PBEsol run on CdZnSe2 [P3m1] finished: volume = 25.2 Å³/atom
PBE run on natrite (Na2CO3) finished: lowest optical phonon at the zone centre (negative if imaginary) = -81.78 cm⁻¹, mean electronic relative permittivity = 2.325, long-wavelength refractive index (mean over directions) = 1.525; vs experiment: refractive index 1.535 (powder)
LDA run on tetragonal Ag3Cu3N2 [P-4m2, No. 115] (remark: doubtful: it includes the strain energy of another functional's geometry) finished: formation energy = 0.51 eV/atom
r²SCAN run on monoclinic Y2HfGeO7 [Cm, No. 8], at p = 7.5 GPa finished: volume = 11.7 Å³/atom
MACE-MPA-0 (machine-learned potential) run on tetragonal Cu2MnTiS4 [I-42m, No. 121] (remark: not the ground state) finished: bulk modulus = 69 GPa
PBE run on WS2, nanosheet finished: density of states within about 0.2 eV of the Fermi level = 0.421 states/eV per atom
PBE run on monoclinic Sc2Ta2Al3GaSi4 [C2, No. 5], ε_biax = -3% in the (001) plane, all other strains zero finished: mean distance to the nearest neighbour = 2.616 Å, shortest distance from Ga to its first shell of neighbours = 2.631 Å, longest distance from Ga to its first shell of neighbours = 3.349 Å
PET-OMAD-S (machine-learned potential) run on tetragonal Cu2PbGeSe4 [I-4, No. 82] finished: volume = 24.7 Å³/atom
PBE+D3(BJ) run on trigonal HfSnS4 [P3m1, No. 156], -1% biaxial strain parallel to (0001) finished: mean electron effective mass = 0.52 m_e
LDA run on monoclinic SnPbSSe [Pm, No. 6] finished: hole mass (harmonic mean over directions) = 0.357 m_e, shear modulus (Hill average) = 21.96 GPa, Young's modulus (Hill average) = 55.91 GPa, Poisson's ratio (Hill average) = 0.273
PBE+U run on orthorhombic RbMgNiF6 [Imma, No. 74] finished: formation energy = -2.87 eV/atom
PBE+D3(BJ) run on tetragonal SnZnO2 [P4mm, No. 99] finished: formation energy = -1.18 eV/atom
PET-MAD-S 1.6 (machine-learned potential) run on orthorhombic Ta2O5 [Cmmm, No. 65] finished: volume = 13.8 Å³/atom; vs experiment: Ta2O5 (Pmmm): volume 12.73 Å³/atom (diffraction)
TPSS run on orthorhombic Zn3SeTe2 [Imm2, No. 44] finished: formation energy = -0.49 eV/atom
PBE run on karrooite (MgTi2O5) [Cmcm], +2% biaxial strain in the (001) plane finished: longest distance from Ti to its first shell of neighbours = 2.224 Å, strain normal to the (001) plane = -1.436 %
PBE run on monoclinic K2Na3Ag3Se4 [Cm, No. 8], ε_biax = +2% in the (001) plane, all other strains zero finished: theoretical band gap = 0.94 eV
PBE run on trigonal CdMnTe2 [P3m1, No. 156] (remark: not the ground state) finished: volume = 34.1 Å³/atom
rev-vdW-DF2 run on monoclinic FeNbTe4 [Pm, No. 6], +1.5% biaxial strain parallel to (001) finished: longest distance from Fe to its first shell of neighbours = 3.129 Å, strain normal to the (001) plane = -1.482 %
rev-vdW-DF2 run on Pb2SSe [P4/nmm], started as Pmn21 finished: density = 7.804 g/cm³, mean distance to the nearest neighbour = 2.989 Å, lattice constant a = 4.288 Å, lattice constant c = 12.16 Å, shortest distance from Pb to another atom = 2.962 Å
PBEsol run on Rh3Si2 [P-3m1], -2% biaxial strain in the (0001) plane finished: volume = 13.5 Å³/atom
PBE run on monoclinic Dy2MnCu6Zn3 [P2/m, No. 10] finished: volume = 15.8 Å³/atom
revPBE run on Zn3O2Se [P-6m2], at 5 GPa finished: density of states within about 0.4 eV of the Fermi level = 0.122 states/eV per atom
r²SCAN run on orthorhombic GaAl2P2As [Imm2, No. 44] finished: formation energy = -0.64 eV/atom
HSE06@PBE run on rhombohedral Li2TaNbO6 [R3, No. 146] finished: theoretical smallest direct gap = 6.030 eV